Computed values

Compound  Space group  observed  Theory  Computed band gap [eV]
ordered GaAs₀.₈₇₅P₀.₁₂₅  F4̄3m, cubic  -  HSE  1.50
KN3H  P1  -  DD-r2SCANH  6.95
AcN  P6₃mc, hexagonal  -  HSE  0.87
As₃CuLiP  P2₁, monoclinic  -  r2SCAN+rVV10  0.74
BBeO₅Ta  P4/nmm, tetragonal  -  HSE  5.37
Ba₁₀O₂₄PtV₆  P3̄, trigonal  -  r2SCAN+U  2.32
BeCaF₄  I4₁/a, tetragonal  -  DD-r2SCANH  14.17
K2SnSi3O9·H2O  P21/c  -  G0W0 with spin-orbit coupling  7.54
RbBaTiNbO6  P4mm  -  HSE  2.13
F₆LiMgTi  P312, trigonal  -  HSE  3.30
AsAuSi  R3m, rhombohedral  -  HSE  1.33
I₃S₂SbSn₂  Cmc2₁, orthorhombic  I3S2SbSn2 (orthorhombic, Cmcm): band gap = 1.77 eV  HSE06+D3  1.26
CsF₆Ta  R3̄, rhombohedral  -  DD-r2SCANH with spin-orbit coupling  12.03
AgP₃Sn₂  Cmc2₁, orthorhombic  -  HSE06+D3  0.97
ordered Sn₀.₅Ge₀.₅S  Pmn2₁, orthorhombic  -  HSE  1.22
K₂O₉Ti₄  P2₁/m, monoclinic  K2O9Ti4 (C2/m): band gap = 3.54 eV (optical absorption edge)  r2SCAN+U  3.73
spinel CdAl2O4  Fd-3m  -  r²SCAN  3.41
OTi  I4/mmm, tetragonal  -  r2SCAN+U  0.66
Al₄C₄MgSr  P2/m, monoclinic  -  HSE  1.71
Sn9W4S23  P3  -  HSE06+D3  0.78
C₂Cl₂Hf₃  R3̄m, rhombohedral  -  r²SCAN  0.00
Zn2PI  I-42d  -  DD-r2SCANH with spin-orbit coupling  3.16
CaCd₃O₁₂Sn₂Ti₂  P1, triclinic  -  HSEsol  4.41
AgAsGaInS₂  Imm2, orthorhombic  -  HSE  0.88